Computed values

compound; space group; system; functional; remark; maximum zone-center phonon frequency (no LO-TO splitting) [cm⁻¹]; expt.
Mo₄IrPt₂Ni; Amm2, orthorhombic; -; MACE-MPA-0 (machine-learned potential); without LO-TO splitting; 166; -
TaCr2InB4; Pmmm; -; PET-OMat-S (machine-learned potential); without LO-TO splitting; 820; -
Ta₃Pd; Cmmm, orthorhombic; -; EAM (force field); "doubtful: it relaxed to a cell whose proportions differ from the given one's by over 8%; without LO-TO splitting"; 171; -
KLuTe₂; P6₃/mmc, hexagonal; -; BEEF-vdW; without LO-TO splitting; 158; -
Co2PtPd; Pmmm; -; PBEsol; without LO-TO splitting; 232; -
YbMn₂Ga₂; I4/mmm, tetragonal; -; PBEsol; "not the ground state; without LO-TO splitting"; 259; -
UAgSn; P6₃/mmc, hexagonal; -; SevenNet-l3i5 (machine-learned potential); without LO-TO splitting; 149; -
copper aluminum ditelluride; Pm, monoclinic; -; rev-vdW-DF2; without LO-TO splitting; 338; -
Cs2MgCdP2; P-4m2; -; PET-OMat-S (machine-learned potential); without LO-TO splitting; 281; -
VMnFeZn; F-43m, cubic; -; PBEsol; "doubtful; without LO-TO splitting"; 283; -
ZrNbMn₂; P4/mmm, tetragonal; -; SevenNet-0 (machine-learned potential); without LO-TO splitting; 219; -
Hf3Co2Cu3; P-62m; -; SevenNet-0 (machine-learned potential); "doubtful: it relaxed to a cell whose proportions differ from the given one's by over 8%; without LO-TO splitting"; 208; -
TlInMnSnI₆; R3, rhombohedral; -; PET-OMat-S (machine-learned potential); without LO-TO splitting; 116; -
FeCu₂Al₄; I4/mmm, tetragonal; -; EAM (force field); without LO-TO splitting; 316; -
Al6N2P3As; P3m1; -; MACE-MPA-0 (machine-learned potential); without LO-TO splitting; 681; -
Ti₃Ga₂; P4/mbm, tetragonal; -; PET-OMAD-S (machine-learned potential); without LO-TO splitting; 329; -
Nb₂RuAg₃; P6₃/mmc, hexagonal; -; PBEsol; without LO-TO splitting; 354; -
MnCu₄In₃; P3m1, trigonal; -; PET-OMat-S (machine-learned potential); without LO-TO splitting; 226; -
Mg6ZnGa2; P-62m; -; SevenNet-l3i5 (machine-learned potential); without LO-TO splitting; 219; -
C₁₂H₁₁Cl₃CoN₆; P-1, triclinic; at 2 GPa; r2SCAN+D3(BJ); without LO-TO splitting; 3363; -
C28H22O2S4; P21/c; at 2 GPa; rVV10; without LO-TO splitting; 3174; -
NaCdI3; R-3; -; r²SCAN; without LO-TO splitting; 140; -
CsAg₂TlSe₂; P-3m1, trigonal; -; r²SCAN; without LO-TO splitting; 145; -
Mg₂PdH₄; I4/mmm, tetragonal; -; SOGGA11; without LO-TO splitting; 1891; -
carbon dioxide; R-3c, rhombohedral; -; HSE06+D3; without LO-TO splitting; 2469; CO2 (alpha-CO2 (cubic), Pa-3): highest zone-centre phonon 2344 cm⁻¹ (film, 65 K, infrared transmission spectroscopy)
Ti8MoWCo6; I4/mmm; -; MACE-MPA-0 (machine-learned potential); without LO-TO splitting; 314; -
Na₅AgAs₂; R-3m, rhombohedral; -; PET-OMat-S+D3(BJ) (machine-learned potential); without LO-TO splitting; 227; -
TiCoAl; P-62m, hexagonal; -; SevenNet-l3i5 (machine-learned potential); without LO-TO splitting; 379; -
Na2HfTaO6; P4/mmm; -; PBEsol; without LO-TO splitting; 855; -
Gd₆Cu₂ZnAg₃; I4mm, tetragonal; -; SevenNet-l3i5 (machine-learned potential); without LO-TO splitting; 123; -
Sr2CaNbO6; C2/m; -; MACE-MPA-0 (machine-learned potential); without LO-TO splitting; 684; -
MgMnGe; P4/nmm, tetragonal; -; PET-OMat-S (machine-learned potential); without LO-TO splitting; 279; -